[mBJ] Sb2Se3 [Pnma]: calculated widest gap near the Fermi level = 1.140 eV, calculated gap between filled and empty levels = 1.140 eV [experimental value: band gap 1.2 eV (orthorhombic, 0 K, approximate)]
[SCAN] Hf2S3Se [P3m1], neutral S vacancy (site 2 of 3), 24-atom cell (remark: doubtful: the moment doesn't fit the electron count, so bands are partly filled on this k-mesh): calculated widest gap near the Fermi level = 0.428 eV, calculated gap between filled and empty levels = 0.000 eV
[RPBE] thortveitite (Sc2Si2O7) [C2/m]: calculated widest gap near the Fermi level = 4.311 eV, calculated gap between filled and empty levels = 4.311 eV
[HSEsol] GeBi3SbTe7 [P3m1], neutral Te interstitial, 36-atom cell: calculated widest gap near the Fermi level = 0.670 eV, calculated gap between filled and empty levels = 0.670 eV
[DFT-PBEsol] GaP [R-3m], neutral Ga vacancy, 28-atom cell: calculated widest gap near the Fermi level = 0.215 eV, calculated gap between filled and empty levels = 0.000 eV [experimental value: undoped GaP (cubic, F-43m): band gap 2.26 eV (300 K)]
[DFT-PBE] MgGeN2 [P3m1], neutral Ge monovacancy (V_{Ge}), under +2% of biaxial strain in the (0001) plane (on the ordered crystal's own axes), 36-atom cell: calculated widest gap near the Fermi level = 0.417 eV, calculated gap between filled and empty levels = 0.000 eV [experimental value: MgGeN2 (Pna21): band gap 4.28 eV (film, optical transmittance)]
[DFT-PBEsol] β-K2SO4-type Ba2SiO4, Ba-site La (La_{Ba}) (20-fold site), 1 in 8: calculated widest gap near the Fermi level = 4.278 eV, calculated gap between filled and empty levels = 0.090 eV
[DFT-PBEsol] ZnCdMg2S4 [R3m], neutral S monovacancy (V_{S}) (next to 3 Mg and 1 Zn), 32-atom cell: calculated widest gap near the Fermi level = 1.458 eV, calculated gap between filled and empty levels = 1.458 eV
[rev-vdW-DF2] GeBi2Se4 [R3m]: calculated widest gap near the Fermi level = 0.307 eV, calculated gap between filled and empty levels = 0.307 eV
[hybrid DFT (HSE06)] Si3GeO8 [C2], Al substituting for Si (site 1 of 2), 1 in 12: calculated widest gap near the Fermi level = 5.865 eV, calculated gap between filled and empty levels = 0.623 eV, net spin moment of the cell = 1 μB, largest spin moment on one atom = 0.217 μB
[HSE06@PBE] Hg2CdTe3 [C2], Hg-site Mg (Mg_{Hg}), 1 in 8: calculated widest gap near the Fermi level = 1.169 eV, calculated gap between filled and empty levels = 1.169 eV
[DFT-PBE] Ti2SrBaO6 [I4mm], Ti-site vanadium, 1 in 6 (remark: doubtful: the moment doesn't fit the electron count, so bands are partly filled on this k-mesh): calculated widest gap near the Fermi level = 0.971 eV, calculated gap between filled and empty levels = 0.000 eV [experimental value: Ba0.5Sr0.5TiO3 (alloy, Pm-3m): optical gap 3.96 eV (film)]
[DFT-PBEsol] ZnHgS2 [P3m1]: calculated widest gap near the Fermi level = 0.287 eV, calculated gap between filled and empty levels = 0.287 eV
[DFT-PBEsol] Al2GaPAs2 [P3m1], neutral antisite Al on the Ga sublattice (Al_{Ga}), 24-atom cell: calculated widest gap near the Fermi level = 1.189 eV, calculated gap between filled and empty levels = 1.189 eV
[hybrid DFT (HSE06)] gamma-Ni2SiO4, Si-site Ga (Ga_{Si}), 25% Ga: calculated widest gap near the Fermi level = 3.375 eV, calculated gap between filled and empty levels = 0.000 eV, net spin moment of the cell = 15 μB, largest spin moment on one atom = 1.698 μB
[B3LYP] GaInSe2 [P-3m1], Ga-site Zn (Zn_{Ga}), under -1.2% of biaxial strain in the (0001) plane, 1 in 8 (remark: doubtful): calculated widest gap near the Fermi level = 1.003 eV, net spin moment of the cell = 0.500 μB, largest spin moment on one atom = 0.071 μB